HSE06@PBE predicts that β-Si3N4 (space group P63/m) (+0.75% shear strain between [11-20] and [1-100]) has a calculated E_gap of 5.7 eV. In the lab, unstrained Si3N4 (amorphous) shows a band gap of 5.0 eV (298 K).
HSE06 predicts that Ge2BiSbTe5 (space group Cm) (-0.75% biaxial strain in the (001) plane) has a calculated E_gap of 0.3 eV.
PBEsol predicts that Ga2PAs (space group Pmn21) (+2% biaxial strain in the (001) plane) has a calculated E_gap of 0.8 eV. In experiments on unstrained Ga2PAs (alloy, F-43m), the band gap is 2.0 eV (300 K).
PBE gives ordered Sn0.25Si0.75C (space group #38) (uniaxial strain ∥ [100]: -0.8%) a calculated E_gap of 0.8 eV.